Computed values

At the SCAN+rVV10 level, the (010) face of PbSn2Te3 [Immm] (9.5 Å thick layer) shows a calculated band gap E_g of 0.47 eV. According to GGA-PBEsol, the (010) face of Rh5Al [Cmmm] (11.4 Å thick layer) has a calculated band gap E_g of 0.00 eV. According to HSE, the (11-20) face of Zr2InN [R-3m] (9.8 Å thick layer) has a calculated band gap E_g of 0.00 eV. According to r²SCAN, the (110) face of Zr4ZnIn [C2/m] (7.2 Å thick layer) has a calculated band gap E_g of 0.00 eV. In the lab, GaTaO4 (P2/c) shows a band gap of 4.61 eV (powder, diffuse reflectance). At the r²SCAN level, gallium tantalate [C2/m] shows a calculated band gap E_g of 4.22 eV. At the GW (G0W0@HSE06) level, KNa2GaH6 [Fm-3m] shows a calculated band gap E_g of 3.79 eV. At the r²SCAN level, a (001) film of La2SnO (about 9 Å thick (on the ordered crystal's own axes), with Pr for the outermost La) shows a calculated band gap E_g of 0.00 eV. At the HSE12s level, RbCuFCl2 [I4/mcm] shows a calculated band gap E_g of 0.00 eV. At the GGA-PBEsol level, the (10-10) face of Ti3Co2Cu [P-3m1] (3.6 Å thick layer) shows a calculated band gap E_g of 0.00 eV. At the HSE level, the (100) face of YFeB [P4/nmm] (3.5 Å thick layer) shows a calculated band gap E_g of 0.00 eV. According to HSE, ordered Zn0.6Hg0.4Se0.4Te0.6 [Imm2] has a calculated band gap E_g of 0.81 eV. At the HSEsol level, Sc3AgIn2 [P-3m1] shows a calculated band gap E_g of 0.00 eV. At the HSE level, the (100) surface of Zr2IrPtSi2 [Pmn21] (5.8 Å film) shows a calculated band gap E_g of 0.00 eV. According to PBEsol+DMFT, V4N5 [I4/m] has a calculated band gap E_g of 0.00 eV. According to DFT-LDA, the (110) surface of Ru5Pt4 [I4/mmm] (11.5 Å film) has a calculated band gap E_g of 0.00 eV. In experiments on bulk BiNbO4 (phase not stated), the band gap is 2.6 eV. According to DFT-LDA, the (110) face of bismuth niobate [Cmc2_1] (3.8 Å thick layer) has a calculated band gap E_g of 2.87 eV. At the GGA-PBEsol level, CaMg2Cu2 [I4/mmm] shows a calculated band gap E_g of 0.00 eV. At the r²SCAN level, a (001)-oriented slab of Ag2In (film thickness ca. 12 Å, {0001} surface in the underlying hexagonal setting, Ga substitution at the outermost In positions) shows a calculated band gap E_g of 0.00 eV. At the optPBE-vdW level, the (100) face of CsCuS [Cmcm] (10.5 Å thick layer) shows a calculated band gap E_g of 0.61 eV. According to r²SCAN, the (10-10) face of Zr3In [P6_3/mmc] (10.8 Å thick layer) has a calculated band gap E_g of 0.00 eV. At the HSE level, the (110) surface of Mg2C [Fm-3m] (7.7 Å film) shows a calculated band gap E_g of 0.91 eV. At the HSE level, the (100) surface of MgPd8 [I4/mmm] (12.4 Å film) shows a calculated band gap E_g of 0.00 eV. At the r²SCAN level, the (010) face of InGaS2Se [Cm] (5.7 Å thick layer) shows a calculated band gap E_g of 2.09 eV. At the HISS level, NiBiO4 [I41md] (remark: doubtful) shows a calculated band gap E_g of 1.66 eV.